## CaHAs (Pnma)
DD-r²SCANH results
calculated band gap: 1.54 eV

## MgHgZn3Te5 (R3m)
PBEsol+D3 results
remark: doubtful: it includes the strain energy of another functional's geometry
formation energy: -0.28 eV/atom

## SrTlGaP2 (C2/m)
PET-MAD-S 1.6 (machine-learned potential) results
transverse speed of sound in a polycrystal: 2.562 km/s
elastic Debye temperature: 287.9 K

## SrOBr (C2/m), at 6 GPa
HSE06+D3 results
lowest optical phonon at the zone centre (negative if imaginary): 88.61 cm⁻¹

## AgInSe2 (silver indium selenide) (R3m)
DFT (PBEsol) results
remark: doubtful
mean lattice thermal conductivity at 300 K: 0.885 W/(m K)
lattice thermal conductivity across the c axis at 300 K: 1.029 W/(m K)
lattice thermal conductivity along the c axis at 300 K: 0.597 W/(m K)
mean lattice thermal conductivity at 300 K with a single isotope of each element: 0.887 W/(m K)
lab value: AgInSe2 (I-42d): thermal conductivity = 3 W/(m K) (298 K), thermal conductivity = 0.99 W/(m K) (polycrystal, 300 K); AgInSe2 (chalcopyrite, I-42d): thermal conductivity = 3 W/(m K) (300 K)

## Sr2As2O2S3 (C2/m)
TASK results
calculated band gap: 1.85 eV

## In2Al2NP3 (P3m1)
HSE06 hybrid DFT results
remark: without LO-TO splitting
highest zone-center phonon: 541 cm-1

## TaGa2Al (I-4m2)
DFT (PBEsol) results
calculated band gap: 0.00 eV

## CoTeI (Pmmn)
rVV10 results
density of states within about 0.2 eV of the Fermi level: 0.530 states/eV per atom
shear modulus (Hill average): 20.99 GPa
Young's modulus (Hill average): 51.90 GPa
Poisson's ratio (Hill average): 0.236

## InGaAl2Sb4 (Cm)
DFT-LDA results
calculated band gap: 0.23 eV

## Ta2Ti2CN (P-3m1)
r2SCAN meta-GGA results
volume: 13.1 Å³/atom

## TiS (titanium monosulfide) (P63/mmc), +1.5% shear strain between [11-20] and [1-100]
DFT (PBEsol) results
density of states within about 0.2 eV of the Fermi level: 0.554 states/eV per atom
mean Fermi velocity: 2.762 10⁵ m/s
energy relative to the unstrained cell: 0.551 meV/atom
shear stress: 0.942 GPa